Computed values

crystal, symmetry, system, functional, remark, result, observed
NbSiC2, "P63mc, hexagonal", "Ga_Si, Ga doping level: 25%", DFT (PBE), -, unit cell dimension a 3.279 Å, -
Ba2Ag2CS, "P-6m2, hexagonal", -, DFT (PBEsol), -, unit cell dimension a 4.262 Å; cell parameter along the c axis 8.785 Å; density 6.422 g/cc; mean nearest-neighbor separation 2.676 Å; separation of the closest pair of atoms 2.461 Å, -
Ga5AlN5P, "P3m1, trigonal", "O_N (site 1 of 5), O doping level: 6.67%", DFT (PBE), -, unit cell dimension a 3.316 Å; cell parameter along the c axis 16.46 Å; average distance from the impurity site to the 4 nearest atoms 2.085 Å; relative change in volume per atom 1.296 %, -
ordered Ta0.25Nb0.75C, "C2/m, monoclinic", "H_C (next to 4 Nb and 2 Ta), H doping level: 12.5%", DFT (PBEsol), -, unit cell dimension a 10.38 Å; cell parameter along the b axis 3.141 Å; cell parameter along the c axis 5.431 Å; average distance from the impurity site to the 6 nearest atoms 2.267 Å; relative change in volume per atom -0.840 %, -
V2B3, Cmcm, -, DFT (PBE), -, unit cell dimension a 3.036 Å; cell parameter along the b axis 18.40 Å; cell parameter along the c axis 2.978 Å, "a = 3.06, b = 18.429, c = 2.984 Å (diffraction, on the paper's own axes)"
Na2Mn2AsSb, P4mm, -, DFT (PBEsol), not the ground state, unit cell dimension a 3.918 Å; cell parameter along the c axis 7.550 Å, -
wurtzite CdS, -, -, DFT (PBE), -, unit cell dimension a 4.203 Å; cell parameter along the c axis 6.840 Å; density 4.584 g/cc; mean nearest-neighbor separation 2.570 Å; separation of the closest pair of atoms 2.570 Å, "a = 4.136, c = 6.714 Å, density 4.8 g/cm³ (greenockite, specific gravity of mineral)"
Cs6OCl4, "R-3c, rhombohedral", "Te_Cl (8-fold site), substitution level 1/16", DFT (PBEsol), -, unit cell dimension a 13.23 Å; cell parameter along the c axis 16.52 Å; average distance from the impurity site to the 8 nearest atoms 3.711 Å; relative change in volume per atom 1.934 %, -
CsBi2, "Fd-3m, cubic", -, DFT (PBEsol), -, unit cell dimension a 9.621 Å, a = 9.746 Å (C15)
GaScP2, "P4/mmm, tetragonal", -, DFT (PBE), -, unit cell dimension a 3.691 Å; cell parameter along the c axis 5.424 Å; density 3.969 g/cc; mean nearest-neighbor separation 2.610 Å; P–neighbour distance averaged over the 6 closest atoms 2.644 Å, -
WMo2, "I4/mmm, tetragonal", "Ta_Mo, substitution level 1/18", DFT (PBEsol), -, unit cell dimension a 3.143 Å; cell parameter along the c axis 9.438 Å; average distance from the impurity site to the 8 nearest atoms 2.742 Å; relative change in volume per atom 0.506 %, -
Pb6S5Se, "P-3m1, trigonal", -, DFT (PBEsol), -, unit cell dimension a 4.195 Å; cell parameter along the c axis 20.57 Å; density 7.850 g/cc; mean nearest-neighbor separation 2.961 Å; separation of the closest pair of atoms 2.952 Å, -
MgIn2HfO6, P-3m1, "Bi substituting for Mg, 1 in 4", DFT (r2SCAN), -, unit cell dimension a 3.506 Å; cell parameter along the c axis 12.24 Å; average distance from the impurity site to the 6 nearest atoms 2.415 Å; relative change in volume per atom 2.853 %, -
Bi2Te2Se, "R-3m, rhombohedral", "Sb_Se, (0001) biaxial strain ε∥ = -1% (ordered-cell indexing), 25% Sb", PBE+D3(BJ), -, unit cell dimension a 4.255 Å; average distance from the impurity site to the 6 nearest atoms 3.121 Å; relative change in volume per atom -0.185 %, -
CaCdF4, "Pmmn, orthorhombic", -, DFT (PBE), -, unit cell dimension a 3.888 Å; cell parameter along the b axis 5.506 Å; cell parameter along the c axis 7.795 Å; density 4.548 g/cc; mean nearest-neighbor separation 2.381 Å; separation of the closest pair of atoms 2.379 Å, -
SnSiO4, Cmmm, "F substituting for O (next to 1 Si), under +0.8% of biaxial strain in the (001) plane ({001} on the underlying tetragonal axes), 12.5% F", DFT (PBEsol), -, unit cell dimension a 6.329 Å; cell parameter along the b axis 6.503 Å; cell parameter along the c axis 3.335 Å; mean dopant–nearest-neighbour distance 1.825 Å; relative change in volume per atom 12.69 %, -
K2MgH4, "I4/mmm, tetragonal", "O_H (2-fold site), +3.6% equibiaxial strain parallel to (001), O doping level 2.78%", DFT (PBEsol), -, unit cell dimension a 4.135 Å; cell parameter along the c axis 13.17 Å; average distance from the impurity site to the 2 nearest atoms 1.953 Å; relative change in volume per atom 0.000 %, -
demicheleite-(I) (BiSI), Pnma, "Cl substituting for S, 1 in 8", PBE+D3(BJ), -, unit cell dimension a 8.396 Å; cell parameter along the b axis 4.213 Å; cell parameter along the c axis 10.12 Å; average distance from the impurity site to the 3 nearest atoms 2.891 Å; relative change in volume per atom 0.091 %, -
GeBiSbTe4, -, "B_Ge in a sheet, substitution level 1/4", DFT (PBEsol), -, unit cell dimension a 4.236 Å; thickness d from the bottommost to the topmost atom 10.96 Å; average distance from the impurity site to the 3 nearest atoms 2.188 Å; per-atom area change ΔA/A0 0.883 %, -
CdSnSb2, "R3m, rhombohedral", "Bi_Sn, substitution level 1/7", DFT (PBEsol), -, unit cell dimension a 4.645 Å; cell parameter along the c axis 22.25 Å; average distance from the impurity site to the 4 nearest atoms 3.035 Å; relative change in volume per atom 0.882 %, -
Zr2AlAsTe2, P-4m2, "Pb substituting for Al, 1 in 4", DFT (PBE), -, unit cell dimension a 3.921 Å; cell parameter along the c axis 8.742 Å; average distance from the impurity site to the 8 nearest atoms 2.954 Å, -
AuGaAl, "I-4m2, tetragonal", "In_Ga, (001)-oriented, in-plane biaxial strain of +4.5%, 1 of 8 sites doped", DFT (PBEsol), -, unit cell dimension a 4.450 Å; cell parameter along the c axis 5.762 Å; average distance from the impurity site to the 10 nearest atoms 2.941 Å; relative change in volume per atom 1.282 %, -
TiMo3N4, "P63/mmc, hexagonal", -, DFT (PBEsol), -, unit cell dimension a 5.664 Å; cell parameter along the c axis 5.590 Å; density 8.377 g/cc; mean nearest-neighbor separation 2.144 Å; Ti–neighbour distance averaged over the 6 closest atoms 2.137 Å, -
Si4CGe3, Pm, -, DFT (PBE), -, unit cell dimension a 6.501 Å; cell parameter along the b axis 3.767 Å; cell parameter along the c axis 12.36 Å, -
BaNiS2, "P4/nmm, tetragonal", "Al_Ni, Al doping level: 25%", DFT (PBE), -, unit cell dimension a 4.478 Å; cell parameter along the c axis 9.014 Å; average distance from the impurity site to the 5 nearest atoms 2.364 Å; relative change in volume per atom 3.611 %, -
ordered Hf0.5Ti0.5Se2, "P-3m1, trigonal", "Zr_Ti, substitution level 1/4", PBE+D3(BJ), -, unit cell dimension a 3.637 Å; cell parameter along the c axis 11.96 Å; average distance from the impurity site to the 6 nearest atoms 2.667 Å; relative change in volume per atom 2.267 %, -
wurtzite GaAs, P63mc, -, DFT (PBEsol), -, unit cell dimension a 4.011 Å; cell parameter along the c axis 6.608 Å; density 5.218 g/cc; mean nearest-neighbor separation 2.461 Å; separation of the closest pair of atoms 2.461 Å, "a = 3.989, c = 6.564 Å (powder); GaAs (F-43m): density 5.31 g/cm³ (crystalline)"
GaAlAsBi, R3m, "Cd substituting for Ga, 1 in 7", DFT (PBEsol), -, unit cell dimension a 4.214 Å; cell parameter along the c axis 21.25 Å; average distance from the impurity site to the 4 nearest atoms 2.726 Å; relative change in volume per atom 0.480 %, -
MoSSe, "P3m1, trigonal", "substitutional vanadium on the Mo site (site 3 of 4), V doping level: 8.33%", PBE+D3(BJ), -, unit cell dimension a 3.215 Å; cell parameter along the c axis 24.54 Å; average distance from the impurity site to the 6 nearest atoms 2.358 Å; relative change in volume per atom -0.901 %, -
NbS2Cl2, "C2/m, monoclinic", -, PBE+D3(BJ), -, unit cell dimension a 6.198 Å; cell parameter along the b axis 11.07 Å; cell parameter along the c axis 6.566 Å, "a = 6.278, b = 11.091, c = 6.693 Å (crystal structure determination, on the paper's own axes)"
TaW3Si8, "P4/mmm, tetragonal", "Mo_W (site 2 of 2), substitution level 1/6", DFT (r2SCAN), -, unit cell dimension a 4.560 Å; cell parameter along the c axis 7.893 Å; average distance from the impurity site to the 10 nearest atoms 2.634 Å; relative change in volume per atom -0.013 %, -
pyrochlore Cd2Ta2O7, -, -, DFT (PBE), -, unit cell dimension a 10.52 Å, "a = 10.376 Å (cubic, romeite type)"